1. rock-salt LaSb (Fm-3m), at 1 GPa: GGA-PBE mean atomic volume 34.5 Å³/atom [measured: LaSb (Fm-3m) at ambient pressure: volume = 33.93 Å³/atom (diffraction)]